Computed values

Li2CoSiO4 (lithium cobalt silicate) in P21 by r2SCAN+U -> E_form -2.43 eV per atom
FeO (iron(II) oxide) in I4/mmm by spin-polarised G0W0@HSE06 -> onset of empty d states above EC in HSE06-based G0W0 1.19 eV
HfPdGa in P-62m by r²SCAN -> mean atomic volume 17.1 Å³ per atom [expt.: HfPdGa (P-62c): volume 16.99 Å³/atom (293 K, diffraction)]
K2NiF4-type Sr2MnO4 by r²SCAN -> calculated derivative of the energy gap with respect to ln V -3.02 eV, band gap pressure coefficient 21.7 meV per GPa, calculated change in the minimum direct gap per unit volumetric strain -3.02 eV, relative change in magnetic moments Δm/m at ΔV/V = +1% 0.34 %
SiO2 (silica) in I-42d by r²SCAN -> shear modulus G 32 GPa, elastic modulus (E) 68 GPa [expt.: SiO2 (amorphous, fused quartz): Young's modulus 73 GPa; SiO2 (amorphous, vitreous): shear modulus 31 GPa (298 K)]
HBO2 in R3 by HSE -> calculated energy band gap 8.40 eV
Y3Sn in Pm-3m by r²SCAN -> mean atomic volume 28.8 Å³ per atom
LiHgAsO4 in I-4 by r²SCAN -> mean atomic volume 14.7 Å³ per atom
La4Pd3Sb8 in P-42m by GGA-PBE -> mean atomic volume 27.4 Å³ per atom
pyrochlore Lu2V2O7 in Fd-3m by r2SCAN+U+rVV10 -> E_form -3.19 eV per atom
CrMoI6 in R3 by r2SCAN+rVV10 -> density 5.40 g/cm3, energy relative to the most stable decomposition products 1 meV atom⁻¹, cohesive energy per atom 2.82 eV per atom
rock-salt calcium sulfide by HSEsol -> calculated smallest direct band-gap energy Eg,dir 4.18 eV, density 2.66 g/cm3, energy relative to the most stable decomposition products -378 meV atom⁻¹ [expt.: smallest direct gap 5.3 eV, density 2.58 g/cm³ (oldhamite, cubic)]